We ran HSE06 on trigonal SrMg5N4 (#164) and found that its net magnetization is 0.00 μB/atom.
When 2H-barium nickelate is calculated with r2SCAN+rVV10, the ρ_calc is 6.24 g/cm³, the formation energy with respect to competing phases is -112 meV/atom and the cohesive energy (E_coh) is 5.16 eV per atom.
We ran an optimally tuned hybrid with spin-orbit coupling on monoclinic ZnMo2O7 (#14) and found that its calculated band gap E_g is 5.83 eV.
When V4O9 (C2/c) is calculated with r2SCAN+U, the volume is 15.3 Å3/atom. Experiment gives V4O9 (Pnma) a volume of 11.76 Å³/atom (diffraction).
When triclinic LiAlSiTeSe3 (#1) is calculated with r2SCAN+rVV10, the calculated band gap E_g is 2.46 eV.
We ran r2SCAN+rVV10 on Cs2HgSnS4 (C2/c) and found that its ρ_calc is 4.67 g/cm³ and its cohesive energy (E_coh) is 3.20 eV per atom.
When trigonal Mg3AsP (#156) is calculated with r²SCAN, the ρ_calc is 2.94 g/cm³, the formation energy with respect to competing phases is 39 meV/atom and the cohesive energy (E_coh) is 3.05 eV per atom.
We ran r²SCAN on trigonal Ru3B (#162) and found that its heat of formation is 0.14 eV per atom.